Computed values

1. Sc4SnBiN2 in P-6m2: HSE06 calculated E$_g$ 0.00 eV
2. TaRh$_2$Al, (110) surface slab, thickness ~10 Å, In replacing the outermost Al atoms: r2SCAN work function φ 4.56 eV
3. Ruddlesden-Popper Sr2TiO4 in I4/mmm: HSE06 calculated largest E$_g$ near the Fermi energy 3.531 eV, calculated HOMO-LUMO gap 3.531 eV; vs experiment: band gap 3.46 eV (K2MgF4-type layered perovskite, powder, diffuse reflectance spectroscopy)
4. Ti2Rh6B in Fm-3m, (111) surface, 4.5 Å film: PBEsol surface formation energy 2.55 J/m^2
5. RuFeCoGa in F-43m: rSCAN mean density of states in a window of roughly ±0.4 eV centred on E$_F$ 0.587 states/eV per atom, spin polarization near the Fermi level -21.77 %, max. atomic spin moment m$_s$ 3.011 Bohr magnetons
6. TiAu2Zn2 in Cmcm, (001) surface, 8.6 Å film: r2SCAN work function φ 4.49 eV
7. CoGa$_2$ in Cmcm: LDA mean density of states in a window of roughly ±0.4 eV centred on E$_F$ 0.419 states/eV per atom
8. Cd$_2$SSe in R3m, V$_{Se}^{×}$ (site 1 of 4), 48-atom supercell, elemental reference states: HSE06 (remark: doubtful: it includes the strain energy of another functional's geometry) ΔE$_f$ 2.91 eV
9. HfTaSe$_2$Te$_2$ in Cm, two-dimensional structure, N = 3 layers: HSE06+D3(BJ) calculated E$_g$ 0.00 eV
10. RbLiZnO$_2$ in I-4m2, (1 0 0) surface plane, film 7.0 angstroms in thickness: HSE06 surface formation energy 0.62 J/m^2
11. KTiF$_2$Cl$_2$ in P4/mmm: r2SCAN mean density of states in a window of roughly ±0.4 eV centred on E$_F$ 0.361 states/eV per atom, spin polarization near the Fermi level 99.50 %, max. atomic spin moment m$_s$ 0.769 Bohr magnetons
12. LaNi$_3$PtGa$_6$ in Amm2: PBEsol volume per atom 15.3 Å³ per atom
13. LaNiSb in P6$_3$/mmc: r2SCAN volume per atom 23.8 Å³ per atom
14. CsCaInBr$_6$ in P312, (11-20) surface plane, film 3.6 angstroms in thickness: HSE06 valence band maximum below the vacuum level 7.18 eV
15. MgYNi2Ga2 in P-3m1, (11-20) surface, 8.3 Å film: r2SCAN ⟨d$_{NN}$⟩ 2.511 Å, film thickness (nucleus to nucleus) 6.506 Å, shortest interatomic distance 2.335 Å
16. body-centered cubic molybdenum: MS1 mean density of states in a window of roughly ±0.4 eV centred on E$_F$ 0.624 states/eV per atom